Calculated properties

[PBEsol] MgLuNO (space group Pmma): average volume per atom = 13.5 A^3/atom
[PET-OMat-S+D3(BJ) (machine-learned potential)] Be2Cd2HgTe5 (space group R3m): average volume per atom = 29.3 A^3/atom
[PBEsol] Mg2TeS (space group Pm): average volume per atom = 27.4 A^3/atom
[PBEsol] ZrAl2Si (space group I-4m2): average volume per atom = 16.2 A^3/atom
[r2SCAN] KZnSb (space group F-43m): average volume per atom = 27.9 A^3/atom; vs experiment: KZnSb (P63/mmc): volume 31.24 Å³/atom (diffraction)
[PBEsol] Zn5CdO6 (space group R32): average volume per atom = 11.9 A^3/atom
[SCAN+rVV10] CuPt-ordered In0.5Al0.5P (space group R3m), (0001) biaxial strain, ε = -1%: average volume per atom = 22.4 A^3/atom
[r2SCAN] Mg3Zn3S2Te3Se (space group Cm): average volume per atom = 26.4 A^3/atom